At the r2SCAN+D3(BJ) level, Si2STe3 (Cm) shows a length of lattice vector a of 11.76 angstrom, a b-axis lattice constant of 6.163 angstrom, a lattice constant c of 6.440 angstrom, a mass density of 3.946 g/cc, a mean nearest-neighbour (NN) spacing of 2.334 angstrom and a lattice parameter β (conventional cell) of 121.9 deg.
According to r2SCAN meta-GGA, Sr2Ag (Pnnm) (P = 1 GPa) has a length of lattice vector a of 7.296 angstrom, a b-axis lattice constant of 7.698 angstrom, a lattice constant c of 4.436 angstrom, a mass density of 3.774 g/cc, a mean nearest-neighbour (NN) spacing of 3.146 angstrom and a shortest center-to-vertex distance in the Ag coordination polyhedron of 3.146 angstrom.
At the r2SCAN meta-GGA level, Ti3VCN3 (Pmm2) shows a length of lattice vector a of 2.979 angstrom, a b-axis lattice constant of 4.216 angstrom, a lattice constant c of 5.981 angstrom, a mass density of 5.495 g/cc and a mean nearest-neighbour (NN) spacing of 2.084 angstrom.
According to r2SCAN meta-GGA, CdHgSeTe (Pm) (+0.8% uniaxial strain parallel to [001]) has a length of lattice vector a of 6.297 angstrom, a b-axis lattice constant of 4.514 angstrom, a lattice constant c of 9.085 angstrom, a mass density of 6.682 g/cc, a mean nearest-neighbour (NN) spacing of 2.721 angstrom and a shortest center-to-vertex distance in the Se coordination polyhedron of 2.678 angstrom.
At the r2SCAN meta-GGA level, Sc2S3 (R-3c) shows a length of lattice vector a of 6.453 angstrom, a lattice constant c of 17.62 angstrom, a mass density of 2.918 g/cc, a mean nearest-neighbour (NN) spacing of 2.555 angstrom, a shortest center-to-vertex distance in the S coordination polyhedron of 2.555 angstrom and a d_max from S to its first coordination shell of 2.617 angstrom. Measurements on Sc2S3 (Fddd) find a density of 2.897 g/cm³ (directly measured density).
According to r2SCAN meta-GGA, CoPdNi4 (P2/m) has a length of lattice vector a of 3.587 angstrom, a b-axis lattice constant of 3.592 angstrom, a lattice constant c of 5.616 angstrom, a mass density of 9.687 g/cc, a mean nearest-neighbour (NN) spacing of 2.480 angstrom and a mean interatomic distance between palladium and its 12 nearest neighbouring atoms of 2.551 angstrom.
According to r2SCAN meta-GGA, InAlPSb (Pmm2) has a length of lattice vector a of 4.212 angstrom, a b-axis lattice constant of 4.285 angstrom, a lattice constant c of 6.040 angstrom, a mass density of 4.486 g/cc, a mean nearest-neighbour (NN) spacing of 2.530 angstrom and a shortest center-to-vertex distance in the Sb coordination polyhedron of 2.640 angstrom.
According to r2SCAN meta-GGA, Y2SSe2 (Immm) (-3% equibiaxial strain in (100)) has a length of lattice vector a of 4.034 angstrom, a b-axis lattice constant of 5.501 angstrom, a lattice constant c of 11.97 angstrom, a mass density of 4.598 g/cc, a mean nearest-neighbour (NN) spacing of 2.756 angstrom and a shortest center-to-vertex distance in the Y coordination polyhedron of 2.752 angstrom.
At the DFT (PBEsol) level, fcc Pb shows a length of lattice vector a of 4.938 angstrom, a mass density of 11.43 g/cc, a mean nearest-neighbour (NN) spacing of 3.491 angstrom and a mean interatomic distance between lead and its 12 nearest neighbouring atoms of 3.491 angstrom. Measurements on it find a = 4.949 Å (293 K) and a density of 11.34 g/cm³ (cast).
According to HSE06 hybrid DFT, MgLiCuSnS4 (I-4) has a length of lattice vector a of 5.565 angstrom, a lattice constant c of 11.07 angstrom, a mass density of 3.310 g/cc, a mean nearest-neighbour (NN) spacing of 2.375 angstrom, a shortest center-to-vertex distance in the Cu coordination polyhedron of 2.343 angstrom and a d_max from Cu to its first coordination shell of 2.343 angstrom.
At the DFT (PBEsol) level, Cd4Se2STe (Pm) shows a length of lattice vector a of 7.064 angstrom, a b-axis lattice constant of 4.329 angstrom, a lattice constant c of 7.490 angstrom, a mass density of 5.563 g/cc, a mean nearest-neighbour (NN) spacing of 2.598 angstrom and a lattice parameter β (conventional cell) of 90.02 deg.
At the r2SCAN meta-GGA level, ZrSiSe (P4/nmm) shows a length of lattice vector a of 3.577 angstrom, a lattice constant c of 8.947 angstrom, a mass density of 5.751 g/cc, a mean nearest-neighbour (NN) spacing of 2.681 angstrom and a mean interatomic distance between selenium and its 5 nearest neighbouring atoms of 2.906 angstrom. Measurements on it find a = 3.624, c = 8.36 Å (diffraction) and a density of 5.98 g/cm³ (tetragonal, X-ray density).